Computed values

Formula, Space group, System, Method, Energy of formation [eV per atom], measured
Ho6Ir2Cd, P-6, -, r²SCAN, -0.60, -
YScB8, P4/mbm, -, r²SCAN, -0.59, -
Be3N2, Pn-3m, -, r²SCAN, -0.92, Be3N2 (Ia-3): formation enthalpy = -134.5 kcal/mol (298 K)
Ti2Co3Si, P63/mmc, -, r²SCAN, -0.50, -
Pb3IF5, Cmcm, -, GGA-PBE, -2.04, -
Zr6RuZn2, P-62c, -, r²SCAN, -0.26, -
Hg2HfI6, R-3, -, GGA-PBE, -0.61, -
V2MoO8, C2, non-spin-polarized, r²SCAN, -2.26, -
ZnSnAs2, Pna21, -, GGA-PBE, -0.18, ZnSnAs2 (I-42d): formation enthalpy = -58.6 kJ/mol
MnPtSe3, R-3, -, r2SCAN+rVV10, -0.52, -
Tl2AgGaF6, R3, -, r²SCAN, -2.18, -
chalcostibite CuSbS2, -, -, GGA-PBE, -0.26, "formation enthalpy = -126.9 kJ/mol (powder, 298 K, EMF with a Cu+ solid electrolyte)"
AgIn3SnP4, R3m, -, r2SCAN+rVV10, -0.16, -
BaMnFe2O6, C2/m, -, GGA-PBE, -1.71, -
PbGeTeO6, P312, -, HSE06, -1.30, -
K2Ta3I6Cl3, C2/m, -, rev-vdW-DF2, -1.05, -